DFT results

crystal	symmetry	system	experiment	theory	remark	result
LaZnO2	P4/mmm	-	-	MACE-MPA-0 (machine-learned potential)	-	volume per atom 13.8 Å^3/atom
AgTa2Sb3	P-4m2	neutral Ag vacancy, 24-atom cell	-	r2SCAN	-	average DOS within approximately ±0.4 eV of the Fermi level 0.522 states/eV per atom
Al2LaO6Y	R32	Cd replacing Al (CdAl), 1 in 8	-	LDA	-	ΔE_sub 8.58 eV
Cu2Na2O6Te	C2/m	neutral Na antisite on the Cu site (NaCu), 33-atom cell	-	r2SCAN	-	theoretical gap between the highest occupied and lowest unoccupied levels 0.433 eV
NiGe	-	(001) film, about 12 Å thick, with Si for the outermost Ge	-	PBEsol	-	average DOS within approximately ±0.2 eV of the Fermi level 0.426 states/eV per atom
ordered Mg0.8Zn0.2O	C2/m	(100) slab, 12.9 Å film	-	PBEsol	-	surface energy γ 3.13 J m⁻²
Ga8S5SeTe2	P3m1	-	-	PBE+D3(BJ)	doubtful: the cell and its end members may not have kept one structure	mixing enthalpy with respect to P3m1 Ga4TeSe3 and P3m1 Ga4TeS3 2.786 meV/atom
CNNbZr	P4/mmm	vanadium replacing Zr, 25% V	-	WC	-	average DOS within approximately ±0.4 eV of the Fermi level 0.421 states/eV per atom
N3NbTaV	P3m1	-	-	r2SCAN	doubtful: it includes the strain energy of another functional's geometry	formation energy from the elements -1.27 eV/atom
ordered Mo0.25W0.75Se3	P4	-	-	PBE	doubtful: it includes the strain energy of another functional's geometry	mixing enthalpy with respect to P4/ncc WSe3 and P4/ncc MoSe3 -0.624 meV/atom
Al9NbTa2	C2/m	neutral Ta monovacancy (VTa), 24-atom cell, from the pure elements	-	PET-OMAD-S (machine-learned potential)	-	formation energy 1.94 eV
PtTe	R-3m	-	a = 3.961, c = 19.815 Å (ZrCl-type rhombohedral, 200 K, hexagonal setting, single crystal x-ray diffraction)	r2SCAN+rVV10	-	lattice parameter along the a axis 3.966 Å; unit-cell edge length c 20.32 Å; mass density 11.62 g/cm³; mean nearest-neighbour (NN) spacing 2.602 Å; average spacing between neighboring layers 6.773 Å
TaRuSb	F-43m	neutral Sb vacancy, 24-atom cell, from the pure elements	-	SevenNet-l3i5 (machine-learned potential)	-	formation energy 2.48 eV
BGe2Ta	P3m1	P replacing Ge (PGe) (7-fold site), 1 in 18	-	r2SCAN	-	lattice parameter along the a axis 3.774 Å; unit-cell edge length c 5.522 Å; average distance from the impurity site to its closest neighbour 2.020 Å; change in cell volume per atom -0.500 %
Ga2InP3	P3m1	Cd replacing Ga (CdGa) (site 1 of 2), 1 in 8	-	vdW-DF-cx	doubtful: it includes the strain energy of another functional's geometry	ΔE_sub 1.27 eV
ordered PbSe0.75S0.25	Pm-3m	In replacing Pb (InPb) (next to 6 Se), 1 in 16	-	PBE	doubtful	net magnetic moment of the simulation cell (spin only) 0.001 μ_B; maximum atom-resolved spin moment 0.000 μ_B